Simulation summary

Calculations on Rb2Pt3Se4 (Fmmm) with DFT-PBEsol yield an electron effective mass m* of 0.64 m_e.

Calculations on InNiSn (#129) with hybrid DFT (HSE06) yield a calculated band gap of 0.00 eV.

With PET-MAD-S 1.6+D3(BJ) (machine-learned potential), we obtain for InGaSe2 (#156) (at a pressure of 0.5 GPa) (remark: without LO-TO splitting) a maximum zone-center phonon frequency (no LO-TO splitting) of 270 cm⁻¹.

Calculations on NiTe5 (Cmmm) (at 1.5 GPa) with r2SCAN+rVV10 yield an atomic volume of 27.8 Å3/atom.

With AM05, we obtain for La3YO (#221) a Poisson's ratio (Voigt–Reuss–Hill average) of 0.253, an isotropic aggregate VP of 3.911 km s⁻¹, a S-wave velocity of the polycrystalline material of 2.250 km s⁻¹ and an elastic Debye temperature θD of 249.2 K.

Calculations on Li2MgZnSb2 (#115) with mBJ (remark: doubtful) yield an electron effective mass m* of 0.21 m_e.

With BEEF-vdW, we obtain for cesium hydrosulfide (#11) an atomic volume of 33.4 Å3/atom.

With DFT-PBEsol, we obtain for Al3InSi2S2 (#5) an isotropic aggregate VP of 5.998 km s⁻¹, a S-wave velocity of the polycrystalline material of 3.205 km s⁻¹ and an elastic Debye temperature θD of 376.4 K.

With PET-OMat-S (machine-learned potential), we obtain for AuCuInGaTe2Se2 (#1) a bulk modulus B0 of 48 GPa.

Calculations on β-cristobalite silica (#122) with MACE-MPA-0 (machine-learned potential) (remark: without LO-TO splitting) yield a maximum zone-center phonon frequency (no LO-TO splitting) of 1092 cm⁻¹. Measurements on SiO2 (rutile (stishovite), P42/mnm) find a highest zone-centre phonon of 967 cm⁻¹ (Raman scattering).

With DFT (r2SCAN), we obtain for LiScSn2O6 (#146) an electron effective mass m* of 0.42 m_e.

With DFT (LDA), we obtain for Li2AgSn (#216) an atomic volume of 16.3 Å3/atom. When it is measured, the volume is 17.58 Å³/atom (diffraction).

With MACE-MPA-0+D3(BJ) (machine-learned potential), we obtain for Cu3AgCl4 (#121) ((001) biaxial strain, ε = -1.6%) a frequency of the lowest Γ-point optical mode (negative values denote imaginary frequencies) of 17.04 cm⁻¹.

With DFT-PBEsol, we obtain for Sn2HfGeN4 (#8) a bulk modulus B0 of 94 GPa.

With DFT (r2SCAN), we obtain for InGa3P3As (#160) an atomic volume of 22.2 Å3/atom.

Calculations on strontium tungstate (#36) with PBE0 yield a calculated min. direct gap of 4.512 eV.